r²SCAN gives Hf₃ZrTi₂N₆ (P1̄) (biaxially strained by +1.6% in the (001) plane, cell otherwise fixed) an avg. NN distance r_NN of 2.221 angstrom, a d_min(N–first shell) of 2.193 angstrom and a longest N bond length in the first coordination shell of 2.291 angstrom. PBE predicts that FeNiB₂ (Pmn2₁) ([001]–[010] shear strain: +2.25%) (remark: doubtful) has a density of states within about 0.2 eV of the Fermi energy of 0.384 states/eV per atom. In experiments on unstrained BaTiO3 (R3m), a = 5.655, c = 6.955 Å (diffraction). In experiments on unstrained BaTiO3 (phase II), the density is 6.02 g/cm³ (calculated density, as from X-ray cell). PBE predicts that rhombohedral BaTiO3 (R3m) (+0.8% biaxial strain in the (0001) plane) has a lattice parameter a of 5.785 angstrom, a unit cell dimension c of 7.072 angstrom, a mass per unit volume of 5.668 g/cm³, an avg. NN distance r_NN of 2.053 angstrom, a d_min(Ti–first shell) of 1.867 angstrom and a longest Ti bond length in the first coordination shell of 1.867 angstrom. GW (G0W0 from PBE) gives ScSbSe2Te (R3m) a theoretical energy band gap of 0.80 eV.